DFT results

With HSE06 hybrid DFT, we obtain for SnSiO₄ in No. 82 a computed E_gap of 5.24 eV. With r2SCAN meta-GGA, we obtain for Ta₂V₂CN₃ in No. 25 an enthalpy of formation of -0.89 eV atom⁻¹. With r2SCAN meta-GGA, we obtain for Ca₂Co₃Au in No. 166 ((101̄0)-plane biaxial strain: +2%, cell clamped out of plane) a magnetic moment of 0.68 μ_B/atom. With HSE06 hybrid DFT, we obtain for Rb₄Pt₂S₂TeSe in No. 8 a volume of 29.7 Å3/atom. With TM, we obtain for Mo₂RuAg in No. 99 a near-Fermi-level density of states (DOS, window half-width ≈ 0.2 eV) of 0.912 states/eV per atom and an average Fermi velocity of 2.704 10⁵ m/s. With r²SCAN+D3(BJ), we obtain for Ga3AlP4 in P3m1 a computed minimum direct band gap of 1.939 eV. With r2SCAN meta-GGA, we obtain for Ta2WMo in Fm-3m a volume of 16.7 Å3/atom. Calculations on Sc₅AlN₆ in No. 47 with HSE06 hybrid DFT yield a computed E_gap of 1.16 eV. Calculations on Cd3HgZn2Se6 in Cm with PET-OMAD-S (machine-learned potential) yield an enthalpy of formation of -0.52 eV atom⁻¹. Calculations on CsNaPdO₂ in No. 12 with r2SCAN meta-GGA yield a volume of 19.4 Å3/atom. Calculations on AuGeAs₂ in No. 12 ((100) biaxial strain, ε = +3%) with r²SCAN+SOC yield a near-Fermi-level density of states (DOS, window half-width ≈ 0.2 eV) of 0.289 states/eV per atom, an average Fermi velocity of 9.189 10⁵ m/s, an elastic strain energy of 16.34 meV/atom and an average in-plane stress (tensile positive) of 4.043 GPa. Measurements on CdSe (phase not stated) find a band gap of 1.7 eV (n-type electrode). Calculations on CdSe in Fm-3m (+2% biaxial strain in the (001) plane) with HSE12 (remark: doubtful) yield a computed E_gap of 0.71 eV. Calculations on Li3PO4 in P-3m1 with rVV10 yield a min. optical phonon freq. at Γ (imag. as negative) of 131.6 1/cm. With PET-MAD-S 1.6 (machine-learned potential), we obtain for Pb₅ZnSe₆ in No. 12 an enthalpy of formation of -0.63 eV atom⁻¹. Calculations on AlIn₃Si₂S₂ in No. 5 with GW (G0W0@PBE) yield a computed E_gap of 1.47 eV. Calculations on IrPtSi₂ in No. 26 with BEEF-vdW yield a volume of 15.0 Å3/atom. With optPBE-vdW, we obtain for Mg₅ZnO₆ in No. 115 (at a pressure of 6 GPa) a volume of 14.1 Å3/atom. With vdW-DF2, we obtain for YPtAs in No. 187 a volume of 22.3 Å3/atom. As measured, unstrained SrTiO3 (cubic perovskite, Pm-3m) has a highest zone-centre phonon of 544 cm⁻¹ (single crystal, 300 K, infrared ellipsometry). Calculations on cubic strontium titanium trioxide (shear strain of +1.12% between the [110] and [001] directions) with r2SCAN meta-GGA (remark: without LO-TO splitting) yield a highest Γ-point phonon frequency of 540 1/cm. With HSE06 hybrid DFT, we obtain for Hg₂MgZn₃S₆ in No. 8 (remark: without LO-TO splitting) a highest Γ-point phonon frequency of 357 1/cm. With r2SCAN meta-GGA, we obtain for Cs₄TlI₄Cl in No. 79 a highest Γ-point phonon frequency of the simulation cell of 104.6 1/cm and an alloy formation enthalpy from the I4 parent compounds Cs₄TlCl₅ and Cs₄TlI₅ of 3.225 meV/atom. With PBEsol+D3(BJ), we obtain for InAlP2 in P3m1 (-1.5% biaxial strain in the (0001) plane) a volume of 22.1 Å3/atom. Calculations on Ta2NbVN4 in P4mm with GGA-PBEsol (remark: not the ground state; doubtful) yield an enthalpy of formation of -1.13 eV atom⁻¹. With GGA-PBEsol, we obtain for LaAuCdGe₂ in No. 119 a computed E_gap of 0.00 eV.